Task: estimate the DFT-PBEsol result for CsAlC2S6 (R-3) (remark: without LO-TO splitting).
Answer: highest phonon wavenumber at q = 0 (without LO–TO splitting) 904 cm-1

Task: estimate the DFT-PBEsol result for wurtzite CdTe (P63mc).
Answer: calculated band-gap energy 0.69 eV
When CdTe (P63mc) is measured, the band gap is 1.47 eV (film, UV-Vis absorption).

Q: What does DFT-PBEsol give for NbW₄Mo (C2/m, No. 12) (+3% axial strain in the [010] direction)?
A: The lowest zone-centre optic mode frequency (negative when imaginary) is 152.9 cm-1.

Task: estimate the MACE-MPA-0+D3(BJ) (machine-learned potential) result for kesterite-type Cu₂ZnGeS₄ (remark: without LO-TO splitting).
Answer: highest phonon wavenumber at q = 0 (without LO–TO splitting) 360 cm-1

Q: What does SCAN+rVV10 give for AgAlS₂ (P3m1, No. 156) ((101̄0)-plane biaxial strain: -0.5%)?
A: The energy relative to the unstrained structure is 0.602 meV per atom and the average in-plane normal stress (+ tensile, − compressive) is -0.982 GPa.

Q: What does hybrid DFT (HSE06) give for LiHfPtIn (F4̄3m, No. 216)?
A: The c44 is 110.7 GPa, the isotropic Poisson ratio (VRH) is 0.263, the longitudinal wave velocity of the polycrystalline aggregate is 4.471 km s⁻¹, the isotropic aggregate V_S is 2.535 km s⁻¹ and the Debye temperature (elastic) is 327.8 K.

Task: estimate the WC result for MnCoPtNi (Pmmm, No. 47) ((001)-plane biaxial strain: -0.75%).
Answer: density of electronic states g(E) within roughly 0.2 eV on either side of the Fermi level 1.327 states/eV per atom, average Fermi velocity 2.506 10⁵ m/s, spin polarization near E_F -2.54 % and maximum atom-resolved spin moment 3.189 Bohr magnetons

Q: What does DFT (r2SCAN) give for GaScO₃ (R3c, No. 161)?
A: The calculated band-gap energy is 4.67 eV.

Task: estimate the MACE-MPA-0 (machine-learned potential) result for MoSi2-type Au₂Al (I4/mmm, No. 139) ((001)-plane biaxial strain: -0.5%).
Answer: lowest zone-centre optic mode frequency (negative when imaginary) 83.36 cm-1

Q: What does DFT-PBEsol give for cubic Si₃N₄ (+2.4% axial strain in the [001] direction) (remark: without LO-TO splitting)?
A: The highest phonon wavenumber at q = 0 (without LO–TO splitting) is 940 cm-1.
Experiment gives unstrained Si3N4 (P63/m) a highest zone-centre phonon of 1047 cm⁻¹ (Raman).

Q: What does hybrid DFT (HSE06) give for CuZn₂Ga (P4/mmm, No. 123) (remark: doubtful)?
A: The average Fermi velocity is 12.03 10⁵ m/s.

Q: What does DFT-PBEsol give for Sn3STe2 (Cm)?
A: The Voigt–Reuss–Hill shear modulus is 27.07 GPa, the VRH Young's modulus is 67.03 GPa, the isotropic Poisson ratio (VRH) is 0.238, the longitudinal wave velocity of the polycrystalline aggregate is 3.545 km s⁻¹, the isotropic aggregate V_S is 2.079 km s⁻¹ and the Debye temperature (elastic) is 224.8 K.

Q: What does MS-PBEl give for HfTaNbC₂ (Imm2, No. 44)?
A: The calculated band-gap energy is 0.00 eV.

Q: What does DFT (r2SCAN) give for CaPdGa₂Sn (Fmm2, No. 42)?
A: The mean atomic volume is 21.2 Å³ per atom.

Task: estimate the PET-MAD-S 1.6 (machine-learned potential) result for ordered CdS₀.₆Te₀.₄ (I4̄m2, No. 119).
Answer: bulk modulus 50 GPa

Task: estimate the TPSS result for Al₄Pb (I4/m, No. 87).
Answer: E_f 0.25 eV per atom

Task: estimate the DFT (LDA) result for Bi₃AlTe₆ (R3m, No. 160).
Answer: mean atomic volume 31.2 Å³ per atom

Q: What does PBEsol+SOC give for ZrPtIn (P-62m)?
A: The density of electronic states g(E) within roughly 0.2 eV on either side of the Fermi level is 0.322 states/eV per atom.

Task: estimate the DFT-PBEsol result for RbKZn₂As₂ (P3̄m1, No. 164).
Answer: directional harmonic mean hole mass ⟨1/m_h*⟩⁻¹ 0.073 m_e, Voigt–Reuss–Hill shear modulus 24.15 GPa, VRH Young's modulus 58.84 GPa, c11 101.9 GPa and c12 30.15 GPa

Q: What does optB86b-vdW give for P4Se3 (R-3m) (remark: doubtful: it includes the strain energy of another functional's geometry)?
A: The E_f is 0.08 eV per atom.

Q: What does DFT (r2SCAN) give for M-YTaO4 (C2/c) (+1% uniaxial strain along [100])?
A: The lowest zone-centre optic mode frequency (negative when imaginary) is 109.6 cm-1.

Task: estimate the PBEsol+D3 result for Ba6SnS8 (Fm-3m) (remark: doubtful: it includes the strain energy of another functional's geometry).
Answer: E_f -1.96 eV per atom

Task: estimate the DFT-PBEsol result for Ti₃Pb (P6₃/mmc, No. 194).
Answer: mean atomic volume 17.9 Å³ per atom

Q: What does EAM (force field) give for Ti₂Au₃ (C2/m, No. 12)?
A: The lowest zone-centre optic mode frequency (negative when imaginary) is 74.71 cm-1.

Task: estimate the optB86b-vdW result for ZnSc₄P₄S (R3m, No. 160).
Answer: calculated minimum direct band gap 1.321 eV

Task: estimate the DFT-PBEsol result for Sr₂Lu₂Cu₂Se₃S₃ (Cm, No. 8) (+3% axial strain in the [010] direction).
Answer: calculated band-gap energy 1.10 eV

Task: estimate the optB88-vdW result for NbRuSb half-Heusler.
Answer: mean atomic volume 20.0 Å³ per atom

Q: What does HISS give for Ba₂CdGa₂O₆ (C2/m, No. 12)?
A: The mean atomic volume is 16.0 Å³ per atom.

Task: estimate the DFT-PBEsol result for In₂GaBSb₄ (Pmm2, No. 25).
Answer: calculated band-gap energy 0.00 eV

Task: estimate the DFT-PBEsol result for α-TiCu₄.
Answer: electrical resistivity at 300 K 18.9 micro-ohm cm

Q: What does DFT (LDA) give for ordered AlAs₀.₅P₀.₅ (R3m, No. 160)?
A: The effective mass of electrons is 0.32 m_e.

Q: What does DFT (LDA) give for CrRh (P4/mmm, No. 123)?
A: The lowest zone-centre optic mode frequency (negative when imaginary) is 166.2 cm-1.